[HSE06+D3(BJ)] Hf4 S1 Se9 Ta1 (P1, No. 1), neutral Se vacancy (site 5 of 9), supercell size: 30 atoms: density of states within about 0.4 eV of the Fermi energy = 0.101 states/eV per atom
[r²SCAN] rubidium technetium fluoride (Rb2TcF6) (P-3m1, No. 164), neutral F vacancy, supercell size: 27 atoms (remark: doubtful: the average over energy may be far from the value at the Fermi level itself, and can even change the other way): density of states within about 0.4 eV of the Fermi energy = 0.939 states/eV per atom
[HSE] intermetallic NbW8, slab model of the (100) surface, film thickness ~10 Å: calculated bandgap energy = 0.00 eV
[GGA-PBEsol] scandium niobium phosphide (ScNbP) (Pnma, No. 62): E_f = -1.14 eV atom⁻¹
[GGA-PBEsol] rocksalt manganese mononitride (Fm-3m, No. 225) (remark: not the ground state): density of states within about 0.4 eV of the Fermi energy = 0.620 states/eV per atom, spin polarization near EF = -21.55 %, max. atomic spin moment ms = 2.409 Bohr magnetons [observed: MnN (theta-MnN, tetragonally distorted NaCl type, I4/mmm): ordered moment 3.3 μB (for Mn, 300 K, neutron powder diffraction)]
[r2SCAN+rVV10] iron cobalt silicide (Fe8Co2Si) (C2/m, No. 12), (001) surface, d_slab = 11.9 Å: density of states within about 0.2 eV of the Fermi energy = 0.611 states/eV per atom, spin polarization near EF = -42.27 %, max. atomic spin moment ms = 3.138 Bohr magnetons
[GGA-PBEsol] La6Ag5Al, (010) film, about 8 Å thick ({110} on the underlying cubic axes), with Au for the outermost Ag: average nearest-neighbor distance = 3.118 Å, separation of the outermost nuclei along the surface normal = 5.287 Å, minimum distance d_min from a substitution site to any atom in the rest of the slab = 2.996 Å
[GGA-PBEsol] CuAu-ordered copper indium disulfide (P-4m2, No. 115), Fe atom occupying a Cu lattice site, site fraction 1/8: M_tot per cell = 3.074 Bohr magnetons, max. atomic spin moment ms = 2.555 Bohr magnetons
[HSE] lanthanum yttrium sulfide (LaY3S6) (P21/m, No. 11), (010) surface, d_slab = 6.0 Å: average nearest-neighbor distance = 2.600 Å, distance between the top and bottom atomic planes of the slab = 6.780 Å, minimum atomic pair distance r_min = 2.498 Å
[r²SCAN] full-Heusler Co2MnGa, Sb atom occupying a Ga lattice site, site fraction 1/8: lattice parameter along the a axis = 5.715 Å, average nearest-neighbor distance at the 8-coordinate dopant site = 2.515 Å, volume change per atom = 1.985 %
[SG4] intermetallic La8CuSn2(010) surface (P-1, No. 2), d_slab = 12.9 Å: density of states within about 0.2 eV of the Fermi energy = 0.994 states/eV per atom
[r²SCAN] intermetallic MgZnGa (C2/m, No. 12): lattice parameter along the a axis = 9.810 Å, unit-cell parameter b = 4.240 Å, c-axis length = 6.560 Å